DFT results

gamma-gallium selenide (R3m), +1.5% uniaxial strain along [11-20], other dimensions held / r²SCANh / calculated band gap 1.81 eV [measured: unstrained GaSe (R3m): band gap = 2.0 eV]
VTaGe (I4/mmm) / SevenNet-l3i5 (machine-learned potential) / bulk modulus 185 GPa
NiAgIn4 (P4/mmm) / DFT-r2SCAN / calculated band gap 0.00 eV
TiMo2Si2C5 (P3m1) / PET-OMat-S (machine-learned potential) / bulk modulus 187 GPa
RuAu2Br6 (R-3) / PBEsol+DMFT / calculated band gap 0.00 eV
Cr5Ge3C (P63/mcm), -1.2% uniaxial strain along [0001] / PET-OMat-S (machine-learned potential) / energy relative to the unstrained cell 1.313 meV/atom / uniaxial stress, positive in tension -2.991 GPa
InPd2Pt3 (Fddd), at 5 GPa / DFT-PBEsol / volume 15.1 Å³ per atom
PbSnCaSrTe4 (P2/m), +1% uniaxial strain along [010] / GLLB-SC / hole mass (harmonic mean over directions) 0.371 m_e
Ru4Ta (I4/m) / RPA@r²SCAN / energy of formation -0.08 eV per atom
CuLaGe (P-6m2), +1.5% biaxial strain in the (0001) plane / vdW-DF3-opt1 / volume 21.7 Å³ per atom
Zr2Nb2Si3 (C2/m) / DFT-PBEsol / volume 17.6 Å³ per atom
In8La2SrBa5 (I4/mmm) / DFT-HSE06 / calculated band gap 0.00 eV
MoLiPO (Pmma) / DFT-r2SCAN / energy of formation -1.20 eV per atom
krypton (R-3m), at 8 GPa / HSE06+D3 / calculated band gap 9.31 eV [measured: Kr (solid, Fm-3m) at ambient pressure: band gap = 11.7 eV]
YSc4GaN6 (P3m1) / DFT-PBEsol / elastic constant C33 411.6 GPa / elastic constant C44 110.5 GPa / Poisson's ratio (Hill average) 0.250 / longitudinal speed of sound in a polycrystal 8.456 km/s / transverse speed of sound in a polycrystal 4.884 km/s / elastic Debye temperature 718.2 K
Ag6AsPS8 (Pm), on the lattice of Ag6AsPSe8 / GW (G₀W₀@r²SCAN) / calculated band gap 1.64 eV